Comparing methods with experiment: lattice constant a

TmBi2O4Br (P4/mmm). Experiment gives 3.853 Å (diffraction). Calculations give 3.845 Å with DFT-PBEsol.

antiperovskite Lu3InN. Measurements give 4.672 Å (diffraction) and 4.671 Å (experimental value quoted from earlier work). Calculations give 4.681 Å with DFT-PBE, 4.617 Å with DFT-PBEsol and 4.656 Å with DFT-r2SCAN.

perovskite SrVO3. In the lab it is 3.841 Å (diffraction) and 3.842 Å (diffraction). Calculations give 3.815 Å with DFT-PBEsol, 3.86 Å with DFT-PBE and 3.841 Å with DFT-r2SCAN.

Ir3Sn7 (Im-3m). Experiment gives 9.36 Å (cubic, X-ray diffraction) and 9.353 Å (diffraction). Calculations give 9.43 Å with DFT-r2SCAN.

D024 ZrPt3 (P63/mmc). Experiment gives 5.624 Å (D0_24), 5.64 Å (hP16) and 5.644 Å (hexagonal). Calculations give 5.688 Å with DFT-r2SCAN.

BiSbTeSe2 (R3m). In the lab it is 4.16 Å (powder XRD of crushed crystals). Calculations give 4.217 Å with DFT-PBE, 4.168 Å with PBE+D3(BJ) and 4.183 Å with r2SCANh.

Li2Sn5 (P4/mbm). Experiment gives 10.274 Å (diffraction). Calculations give 10.23 Å with DFT-r2SCAN and 10.21 Å with DFT-PBEsol.

12R-PbI2 (R-3m). Experiment gives 4.557 Å (diffraction). Calculations give 4.544 Å with PBE+D3(BJ) and 4.605 Å with rVV10.

Li3CaMnN3 (R-3). Measurements give 5.744 Å (single crystal, 295 K, single-crystal X-ray diffraction). Calculations give 5.719 Å with DFT-PBE.

Au2Bi (Fd-3m). Experiment gives 7.96 Å (C15 (Cu2Mg type), diffraction), 7.958 Å (maldonite) and 7.942 Å (C15 (MgCu2 type)). Calculations give 8.03 Å with DFT-r2SCAN, 8.082 Å with DFT-PBE and 7.942 Å with DFT-PBEsol.

Cs3ZnBr5 (I4/mcm). Measurements give 9.633 Å (X-ray diffraction). Calculations give 9.537 Å with DFT-PBEsol and 9.679 Å with DFT-r2SCAN.

Rh6B2Sn5 (P-62m). Measurements give 6.548 Å. Calculations give 6.58 Å with DFT-PBEsol.

double perovskite Ba2CaTeO6. Measurements give 8.354 Å (cubic double perovskite (elpasolite type), single crystal, 293 K, single-crystal X-ray diffraction). Calculations give 8.399 Å with DFT-HSE06 and 8.397 Å with DFT-PBEsol.

Pt2Sn3 (P63/mmc). Measurements give 4.34 Å (D5_b (Pt2Sn3 type)), 4.325 Å, 4.33 Å and 4.334 Å (hexagonal, X-ray diffraction). Calculations give 4.369 Å with DFT-r2SCAN, 4.355 Å with DFT-PBEsol and 4.42 Å with DFT-PBE.

BaPr2MnS5 (I4/mcm). Measurements give 7.887 Å (diffraction). Calculations give 7.96 Å with DFT-PBE.

Dy3Ni6Ga2 (Im-3m). Measurements give 8.862 Å (Ce3Ni6Si2 type). Calculations give 8.874 Å with DFT-PBE.